DFT results

ordered Ge$_{0.5}$Si$_{0.5}$C (R3m, No. 160) | PBEsol on HSE06 bands + SOC (remark: doubtful) | electron mobility (directional average, 300 K): 808.9 cm2/V·s | μ$_{n}$ (⊥ c, T = 300 K): 711.8 cm2/V·s | electron mobility parallel to c at 300 K: 1003 cm2/V·s | directionally averaged electron mobility in the plane of the applied strain at T = 300 K: 711.8 cm2/V·s | cross-plane electron mobility (normal to the strained plane, 300 K): 1003 cm2/V·s | μ$_{p}$ at 300 K (isotropic average): 316.4 cm2/V·s
ordered Zr$_{0.5}$Hf$_{0.5}$C (P4/mmm, No. 123) | PET-OMat-S (machine-learned potential) | elastic stiffness coefficient c$_{44}$: 148.6 GPa | Poisson's ratio ν$_{H}$ in the Hill approximation: 0.215 | polycrystalline longitudinal sound velocity: 6.822 km/s | polycrystalline shear wave velocity: 4.111 km/s | Debye temperature Θ$_{D}$ from the average sound velocity: 578.7 K
B3 aluminum arsenide, +1.5% uniaxial strain along [001] | LAK (remark: without LO-TO splitting) | maximum zone-center phonon frequency (no LO-TO splitting): 361 cm⁻¹; vs lab value: unstrained AlAs (zinc blende, F-43m): highest zone-centre phonon = 363 cm⁻¹ (Raman)
B$_{2}$AlN$_{3}$ (P3m1, No. 156) | DFT-PBEsol | bulk modulus B: 288 GPa
Cd$_{2}$LiP$_{2}$ (I4/mmm, No. 139) | DFT-PBE | E$_{f}$: -0.03 eV per atom
BaK$_{3}$ (Fm$\bar{3}$m, No. 225) | DFT-PBEsol | density of electronic states g(E) within roughly 0.4 eV on either side of the Fermi level: 1.194 states/eV per atom | Hill shear modulus: 1.57 GPa | Young's modulus E in the Hill approximation: 4.26 GPa | Γ-point frequency of the computational cell's topmost phonon branch: 81.16 cm⁻¹ | alloy formation energy referenced to the Im$\bar{3}$m phases of potassium and barium: 132.8 meV/atom | Poisson's ratio ν$_{H}$ in the Hill approximation: 0.354
YAu (Pm-3m), on the lattice of YCu | DFT-PBEsol | bulk modulus B: 150 GPa
ordered Ta$_{0.5}$Nb$_{0.5}$N (P4/mmm, No. 123), on the lattice of TaNbC2 | DFT-r2SCAN (remark: doubtful) | mean Fermi velocity ⟨v$_{F}$⟩: 8.197 10⁵ m/s
Al$_{2}$ScN$_{3}$ (P3m1, No. 156) | GW (G0W0 from PBE) | calculated minimum direct band gap: 4.142 eV
InBNAs (R3m, No. 160) | LAK | calculated bandgap energy: 0.00 eV
cubic gallium(III) phosphide, at 2 GPa | DFT-PBE | calculated bandgap energy: 1.63 eV; vs lab value: GaP (F-43m): band gap = 2.24 eV (p-type)
3C-elemental silver, +0.75% biaxial strain in the (001) plane | DFT-r2SCAN (remark: doubtful) | density of electronic states g(E) within roughly 0.2 eV on either side of the Fermi level: 0.259 states/eV per atom
zinc-blende BP (F-43m), at 10 GPa | HSE06@PBE | calculated minimum direct band gap: 4.418 eV; vs lab value: BP (F-43m): smallest direct gap = 4.25 eV (film, photo- and electroreflectance)
SnSi3 (P3m1), on the lattice of GeSi3 | DFT-PBEsol (remark: doubtful) | density of electronic states g(E) within roughly 0.2 eV on either side of the Fermi level: 0.123 states/eV per atom
BN (Fmm2), at 4 GPa | GW (G0W0 from PBE) | calculated bandgap energy: 4.34 eV; vs lab value: BN (hexagonal, P63/mmc) at ambient pressure: band gap = 6.4 eV (approximate)
Heusler Ga$_{2}$IrLi | DFT-PBEsol | density of electronic states g(E) within roughly 0.2 eV on either side of the Fermi level: 0.385 states/eV per atom | mean Fermi velocity ⟨v$_{F}$⟩: 8.162 10⁵ m/s | Hill shear modulus: 43.60 GPa | Young's modulus E in the Hill approximation: 118.5 GPa | elastic stiffness coefficient c$_{11}$: 158.5 GPa | elastic stiffness coefficient c$_{12}$: 130.7 GPa
ZrNi2Si2 (Fmmm) | DFT-PBEsol | unit-cell parameter a: 5.278 Å | b: 5.281 Å | lattice constant c: 9.630 Å | density: 6.552 g/cm3 | mean distance to the closest neighbouring atom: 2.374 Å | average distance between Zr and its 16 nearest neighbours: 2.964 Å
bcc metallic lithium, -2.25% biaxial strain in the (111) plane, other dimensions held | DFT (LDA) | density of electronic states g(E) within roughly 0.2 eV on either side of the Fermi level: 0.487 states/eV per atom | mean Fermi velocity ⟨v$_{F}$⟩: 8.143 10⁵ m/s | orientationally averaged unscreened plasma frequency: 6.763 eV | ab-plane unscreened plasma frequency: 6.796 eV | ħω_p,c: 6.698 eV | orientationally averaged ρλ figure of merit: 9.126 10⁻¹⁶ Ω m²; vs lab value: unstrained Li (Im-3m): plasma energy = 6.4 eV (by fitting optical data)
antifluorite lithium sulphide (Fm$\bar{3}$m, No. 225), +3% biaxial strain in the (110) plane | DFT-PBEsol | Hill shear modulus: 31.01 GPa | Young's modulus E in the Hill approximation: 71.84 GPa | elastic strain energy: 7.402 meV/atom | half-trace of the in-plane stress tensor (compression negative): 2.634 GPa | Poisson's ratio ν$_{H}$ in the Hill approximation: 0.158
AlGa$_{2}$P$_{3}$ (I$\bar{4}$m2, No. 119) | PET-OMat-S (machine-learned potential) (remark: without LO-TO splitting) | maximum zone-center phonon frequency (no LO-TO splitting): 437 cm⁻¹
Si$_{2}$P$_{2}$O (Cmc2$_{1}$, No. 36) | DFT-PBEsol | E$_{f}$: -0.81 eV per atom
LiAlO2 (I41/amd) | DFT-PBEsol | cell volume per atom: 7.8 Å^3/atom; vs lab value: LiAlO2 (P41212): volume = 10.52 Å³/atom (diffraction)
Ni3Y2S2 (R-3m) | DFT (LDA) | cell volume per atom: 15.8 Å^3/atom
Al$_{2}$GaAs$_{3}$ (P3m1, No. 156) | DFT-PBEsol | lowest optical-branch frequency at the BZ center (negative for an imaginary mode): 59.69 cm⁻¹ | lattice thermal conductivity at 300 K, averaged over x, y and z: 38.37 W m⁻¹ K⁻¹ | lattice contribution to the thermal conductivity normal to the c axis at 300 K: 41.35 W m⁻¹ K⁻¹ | κ$_{L}$,c(300 K): 32.41 W m⁻¹ K⁻¹ | average lattice thermal conductivity of the isotopically pure crystal at 300 K: 38.72 W m⁻¹ K⁻¹